First-principles data

211 MAX phase Nb₂AlC(101̄1) surface, Al termination above Nb | DFT-r2SCAN | WF 4.06 eV
B2 nickel monoaluminide(100) surface (Pm3̄m), Al termination above Ni | DFT-r2SCAN | WF 3.90 eV; vs measured: NiAl (CsCl structure (B2), Pm-3m): work function 4.81 eV ((110) face, photoemission low-energy cutoff)